Calculated properties

Within r²SCAN, CsCl-type IrLu (element: H) is found to have an average binding energy E_b of H in the voids of the host lattice of 0.13 eV/atom, a relative volume change on filling with hydrogen of 32.9 %, a ΔE vs. competing phases (H-filled host) of 63 meV/atom, a volume increase per H atom of 4.1 Å³ and a mean binding energy of the H atoms taken up on filling of 0.13 eV.

Within r²SCAN, monoclinic CuNa₂Br₄ (space group #12) is found to have a formation enthalpy of -1.19 eV/atom.

LuThPd2 (space group Pmma) was studied in r²SCAN, where its volume equals 22.7 Å³ per atom.

monoclinic MoCrNa₂S₄ (space group #13) was studied in r²SCAN, where its volume equals 18.2 Å³ per atom.

Within GGA-PBE, monoclinic Sn₅MgBa (space group #9) is found to have a volumetric mass density of 4.98 g/cc, a decomposition energy ΔE_d (compound minus competing phases) of 61 meV/atom and an atomization energy per atom of 3.00 eV/atom.

Within r²SCAN+rVV10, orthorhombic Mn₂O₃ (space group #60) is found to have a formation enthalpy of -2.05 eV/atom. Experimentally, Mn2O3 (phase not stated) has a formation enthalpy of -959 kJ/mol (298 K).

orthorhombic InYBa₂Se₅ (space group #36) was studied in GGA-PBE, where its volume equals 30.8 Å³ per atom. Experimentally, it has a volume of 29.37 Å³/atom (153 K, diffraction).

Within GGA-PBE, spinel MoLi₂O₄ is found to have a volumetric mass density of 3.74 g/cc, a decomposition energy ΔE_d (compound minus competing phases) of 47 meV/atom and an atomization energy per atom of 5.31 eV/atom. Experimentally, MoLi2O4 (R-3) has a density of 3.03 g/cm³ (single crystal).

Within r²SCAN, cubic IrCu₆O₈Cl (space group #225) is found to have a volumetric mass density of 6.61 g/cc, a decomposition energy ΔE_d (compound minus competing phases) of -11 meV/atom and an atomization energy per atom of 4.20 eV/atom.

orthorhombic OsZrB (space group #62) (spin-unpolarized) was studied in r²SCAN, where its formation enthalpy equals -0.54 eV/atom.

Within r²SCAN+D4, As2O3 (space group P1) is found to have a volume of 16.9 Å³ per atom. Experimentally, As2O3 (P21/c) has a volume of 16.25 Å³/atom (100 K, diffraction).

tetragonal NpNa₄O₅ (space group #87) was studied in GGA-PBE, where its formation enthalpy equals -2.21 eV/atom. In experiments on it, the formation enthalpy is -2300 kJ/mol (298.15 K, solution calorimetry).

Within PBE0, Tl3ZrF7 (space group Fmm2) is found to have a volume of 19.9 Å³ per atom.

orthorhombic Sn₂InRbBr₆ (space group #26) was studied in r²SCAN+rVV10, where its calculated band gap E_g equals 1.68 eV.

Within r²SCAN+U, rhombohedral MnCdO₃ (space group #148) is found to have a formation enthalpy of -1.68 eV/atom.

Within r²SCAN+rVV10, orthorhombic AcLaS₃ (space group #62) is found to have a volumetric mass density of 5.83 g/cc, a decomposition energy ΔE_d (compound minus competing phases) of -7 meV/atom and an atomization energy per atom of 6.01 eV/atom.